First-principles data

compound; space group; system; method; remark; result; measured
HfTe₂; No. 186; -0.8% biaxial strain in the (0001) plane; r2SCAN+rVV10; -; D(E) averaged from about 0.2 eV below to about 0.2 eV above E_F 0.217 states/eV per atom; -
Mn₂MoN; No. 187; -; PBEsol; -; volume 10 Å^3/atom; -
Ti2PtNiGe2; R3m; -; DD-r2SCANH; -; calculated E_gap 1.1 eV; -
Y₂ZrN₃; No. 164; -; r²SCAN; -; E_f -2.0 eV/atom; -
ordered In₀.₂₅Al₀.₇₅Sb₀.₂₅As₀.₇₅; No. 156; +1% biaxial strain in the (0001) plane; HSE06; -; volume 26 Å^3/atom; -
Ti3Ir2NiZn2Si; Amm2; -; SevenNet-l3i5 (machine-learned potential); -; "Hill shear modulus 47.62 GPa; modulus of elasticity (Hill average) 130.2 GPa; Voigt-Reuss-Hill Poisson ratio ν_VRH 0.367; speed of sound (longitudinal, polycrystalline) 4.863 km/s; polycrystalline transverse sound velocity 2.230 km/s; Debye temperature Θ_D from the average sound velocity 307.8 K"; -
Ta₃Ni₄; No. 139; -; EAM (force field); doubtful: it relaxed to a cell whose proportions differ from the given one's by over 8%; "c11 122.4 GPa; c12 144.5 GPa; c13 117.2 GPa; c33 168.8 GPa; c44 64.62 GPa"; -
Sr₄Ag₃Sn; No. 25; +3% biaxial strain in the (001) plane, other dimensions held; AM05; -; D(E) averaged from about 0.2 eV below to about 0.2 eV above E_F 0.692 states/eV per atom; -
Au₅Zn₄Si; No. 123; -; PBEsol; -; "c33 176.9 GPa; c44 42.24 GPa; Voigt-Reuss-Hill Poisson ratio ν_VRH 0.414"; -
Li₂CrBr₄; No. 12; +1.6% biaxial strain in the (010) plane; HSE06; -; "longest center-to-vertex distance in the Li coordination polyhedron 2.944 angstrom; relative change in the (010) interplanar spacing -1.012 %"; -
Ni₂Cu₇; No. 162; -; BLYP; doubtful: it includes the strain energy of another functional's geometry; E_f 0.1 eV/atom; -
AuBe5-type UNi₅; -; +4.5% biaxial strain in the (111) plane; PET-OMat-S (machine-learned potential); -; volume 14 Å^3/atom; -
CoNi; No. 12; -; LDA; -; "D(E) averaged from about 0.2 eV below to about 0.2 eV above E_F 1.121 states/eV per atom; ⟨v_F⟩ 2.629 10⁵ m/s; DOS spin polarization near E_F -71.31 %; highest spin magnetic moment among all atomic sites 1.639 μB"; CoNi (alloy, Fm-3m): ordered moment = 1.8 μB (for Co, neutron diffuse scattering)
CsTaF₆; No. 148; -; DD-r2SCANH; -; calculated E_g^dir 13.05 eV; -
FeB-type MnB; Pnma; spins 90° spiral; LDA; doubtful: it includes the strain energy of another functional's geometry; ΔE vs. the calculation with initially parallel spins 36.15 meV per Mn atom; -
Al4P3As; R3m; -; r²SCAN; -; total (electronic + ionic) dielectric constant 10; -
PdPtSi₂S₆; No. 8; -; HSE12; -; calculated E_g^dir 2.984 eV; -
W2Mo2Se3Te5; Cm; at 8 GPa; HSE06; -; calculated E_g^dir 1.331 eV; -
PdCu; No. 166; -; mBEEF; -; "D(E) averaged from about 0.2 eV below to about 0.2 eV above E_F 0.460 states/eV per atom; ⟨v_F⟩ 6.455 10⁵ m/s"; -
CrRh₃; No. 221; +1.2% uniaxial strain along [111]; r²SCAN; -; "lattice parameter a 3.800 angstrom; ρ 10.91 g/cm³; average distance from each atom to its closest neighbor 2.675 angstrom; distance from chromium to the closest atom in its first coordination shell 2.675 angstrom; longest center-to-vertex distance in the Cr coordination polyhedron 2.700 angstrom; average transverse strain -0.207 %"; -
ordered Cd₀.₂₅Mg₀.₅Zn₀.₂₅Te; No. 25; -; MS1; -; E_f -0.7 eV/atom; -
Cs₂Tl₃I₂Br₃; No. 12; -; HSE06; -; calculated E_gap 3.5 eV; -
Co2Ag; I4/mmm; -; PBEsol; -; calculated E_gap 0.0 eV; -
AgRu₂Al₃In; No. 38; +3.6% biaxial strain in the (001) plane; PBEsol; -; volume 16 Å^3/atom; -